Q: What does DFT-PBE give for ZnO in F-43m?
A: The bulk modulus is 130 GPa.
As measured, ZnO (wurtzite, P63mc) has a bulk modulus of 142.6 GPa (x-ray diffraction under pressure).

Q: What does PET-MAD-S 1.6 (machine-learned potential) give for hexagonal-diamond Ge?
A: The bulk modulus is 60 GPa.
As measured, Ge (diamond, Fd-3m) has a bulk modulus of 74.9 GPa (0 K).

Task: estimate the DFT-PBEsol result for TaTe4 in P4/mcc (remark: doubtful: differences from other cells or methods may come from unequal k-meshes, smearings or other settings).
Answer: bulk modulus 39 GPa

Task: estimate the DFT-r2SCAN result for Pt.
Answer: bulk modulus 274 GPa
In the lab, Pt (Fm-3m) shows a bulk modulus of 280 GPa (polycrystal, annealed, commercial purity).

Task: estimate the optB88-vdW result for rock-salt CNb.
Answer: bulk modulus 295 GPa
Measurements on CNb (Fm-3m) find a bulk modulus of 307 GPa (initial value from lattice parameter compression, shock-based marker pressure scale, high-pressure X-ray diffraction).

Q: What does DFT-PBEsol give for alpha-CW?
A: The bulk modulus is 413 GPa.
When CW (P-6m2) is measured, the bulk modulus is 383 GPa (ceramic, hot-pressed, 2.8 wt% W2C, about 1% porosity).

Q: What does PBE+rVV10L give for Pd?
A: The bulk modulus is 181 GPa.
Measurements on it find a bulk modulus of 195 GPa.

Q: What does SevenNet-0 (machine-learned potential) give for zinc-blende BiGa?
A: The bulk modulus is 29 GPa.

Task: estimate the DFT-PBE result for Cd2MgSeTe2 in #156.
Answer: bulk modulus 38 GPa

Q: What does DFT-PBEsol give for AsNb in #109?
A: The bulk modulus is 178 GPa.
In the lab, AsNb (I41md) shows a bulk modulus of 179.6 GPa (tetragonal, powder, 300 K, high-pressure XRD).

Q: What does PET-OMat-S (machine-learned potential) give for ordered LiBr0.5I0.5 in #160?
A: The bulk modulus is 16 GPa.

Task: estimate the DFT-PBE result for Mo.
Answer: bulk modulus 259 GPa
Experiment gives it a bulk modulus of 262 GPa.

Task: estimate the MACE-MPA-0 (machine-learned potential) result for Ca4OPSb in #107.
Answer: bulk modulus 47 GPa

Q: What does MACE-MPA-0 (machine-learned potential) give for NiRh2 in #139?
A: The bulk modulus is 242 GPa.

Task: estimate the PET-OMat-S (machine-learned potential) result for ordered Ge1.5Sn1.5N4 in #174.
Answer: bulk modulus 93 GPa

Task: estimate the SevenNet-0 (machine-learned potential) result for Cu in Fm-3m.
Answer: bulk modulus 143 GPa
In the lab, it shows a bulk modulus of 133 GPa (typical textbook value).

Task: estimate the PET-OMat-S (machine-learned potential) result for Li2Mg in Cmcm.
Answer: bulk modulus 20 GPa

Q: What does SevenNet-0 (machine-learned potential) give for Co4Cu in #8?
A: The bulk modulus is 156 GPa.

Q: What does SevenNet-0+D3(BJ) (machine-learned potential) give for GeHfO8Si2 in #35?
A: The bulk modulus is 252 GPa.

Task: estimate the PET-MAD-S 1.6 (machine-learned potential) result for GeSeTh in #139.
Answer: bulk modulus 90 GPa

Q: What does DFT-PBEsol give for Cl3CsGe in #160?
A: The bulk modulus is 14 GPa.

Q: What does MACE-MPA-0 (machine-learned potential) give for NbO6Sr2Zr in #123?
A: The bulk modulus is 159 GPa.

Task: estimate the MACE-MPA-0 (machine-learned potential) result for B4Co6Li in #187.
Answer: bulk modulus 216 GPa

Task: estimate the DFT-PBE result for GeSiO4 in C2221.
Answer: bulk modulus 20 GPa